Ga2Al2PBi3 in R3m by hybrid DFT (HSE06) → density of states within about 0.2 eV of the Fermi level 0.052 states/eV per atom
KGaGeS4 in I-4 by MACE-MPA-0 (machine-learned potential) → elastic constant C44 12.91 GPa, Poisson's ratio (Hill average) 0.252, longitudinal speed of sound in a polycrystal 3.858 km/s, transverse speed of sound in a polycrystal 2.221 km/s, elastic Debye temperature 245.5 K
BaMgB2O5 in C2, +1% equibiaxial strain in (100) by hybrid DFT (HSE06) (remark: without LO-TO splitting) → top optical phonon 1390 cm⁻¹
BeZn3S4 in P-43m by PBEsol+D3(BJ) → highest zone-centre vibration of the computed cell 530.8 cm⁻¹, Poisson's ratio (Hill average) 0.302, longitudinal speed of sound in a polycrystal 5.967 km/s, transverse speed of sound in a polycrystal 3.176 km/s, elastic Debye temperature 407.7 K
MnAlF5 in Immm by hybrid DFT (HSE06) → lowest optical phonon at the zone centre (negative if imaginary) 52.96 cm⁻¹
Cu2CdSnSTe3 in Cm, at 1 GPa by hybrid DFT (HSE06) → volume 27.5 Å³ per atom
SrScAgSe3 in Cmcm by MS0 → calculated band gap 1.39 eV
layered LiRhO2 in R-3m by HSE06@PBE → calculated smallest direct gap 3.304 eV
Ag2ZnSiTe4 in I-4 by B1WC → calculated smallest direct gap 1.587 eV
KRbNa2ZrS3Se in Cm by DFT (r2SCAN) → long-wavelength refractive index (mean over directions) 1.696
TiZr5C3 in R3 by SevenNet-0 (machine-learned potential) (remark: without LO-TO splitting) → top optical phonon 585 cm⁻¹
Ba4CaS5 in I4/mmm by DFT (PBEsol) → lowest optical phonon at the zone centre (negative if imaginary) 32.54 cm⁻¹, mean electronic relative permittivity 5.043, long-wavelength refractive index (mean over directions) 2.246, birefringence (extraordinary less ordinary index) 0.005
RhSn in P213 by HISS → calculated band gap 0.00 eV
Hg2STe in P-4m2, (001) biaxial strain, ε∥ = +3%, ε⊥ = 0 by DFT (r2SCAN) → mean distance to the nearest neighbour 2.720 Å, shortest distance from Hg to its first shell of neighbours 2.674 Å, longest distance from Hg to its first shell of neighbours 2.859 Å
AgGaGeO4 in I-4, same cell size and shape as AgAlGeO4 by DFT (r2SCAN) → calculated band gap 1.58 eV
Cs2LiRhCl6 in P-3m1 by DFT (PBEsol) → energy of formation -1.56 eV per atom
Ga2Al2P3Sb in R3m, +4.5% shear, axes [0001] and [1-100] by DFT (PBEsol) → energy relative to the unstrained cell 5.012 meV/atom, shear stress 1.640 GPa
RbLi2InBr5Cl in P1 by DFT (PBEsol) (remark: without LO-TO splitting) → top optical phonon 288 cm⁻¹
Zr3N2 in R-3m, +2.4% uniaxial strain along [1-100] by r2SCAN+SOC → density of states within about 0.2 eV of the Fermi level 0.425 states/eV per atom
Mo2RuNi in Pmmm by DFT (LDA) → density of states within about 0.2 eV of the Fermi level 0.920 states/eV per atom, mean Fermi velocity 3.635 10⁵ m/s
Ag2CdSiSe4 in I-42m by DFT (r2SCAN) → energy of formation -0.44 eV per atom
Mg2HgZn2Se5 in I-4m2, at 1.5 GPa by LDA+U → calculated band gap 1.07 eV
luzonite-type InGa3P4 in P-43m by hybrid DFT (HSE06) (remark: doubtful: it includes the strain energy of another functional's geometry) → energy of mixing from InP and GaP in the F-43m structure 22.07 meV/atom
Mg2Ga2S5 in P-3m1 by DFT (LDA) (remark: without LO-TO splitting) → top optical phonon 467 cm⁻¹
SrI2 (strontium iodide) in R-3m by BEEF-vdW → lowest optical phonon at the zone centre (negative if imaginary) 63.17 cm⁻¹
CuO (cupric oxide) in P4_2/mmc, uniaxially strained by -2.4% along [001] by DFT (LDA) → volume 10.3 Å³ per atom [experiment: unstrained CuO (C2/c): volume 10.13 Å³/atom (diffraction)]
LuZrTi2P2 in I4mm by hybrid DFT (HSE06) → volume 17.0 Å³ per atom
Pt8Pd in I4/mmm by DFT (PBEsol) → energy of formation -0.01 eV per atom
Ba6InGaO10 in I-42m, +3% equibiaxial strain in (001) by DFT (r2SCAN) (remark: without LO-TO splitting) → top optical phonon 622 cm⁻¹
KNa2CuO2 in I4/mmm by RPA@r2SCAN → energy of formation -1.28 eV per atom
MgIn3 in Fmmm by vdW-DF2 → volume 29.6 Å³ per atom
Rb4AuI2Cl in P2/m by DFT (PBEsol) (remark: doubtful) → hole mass (harmonic mean over directions) 1.162 m_e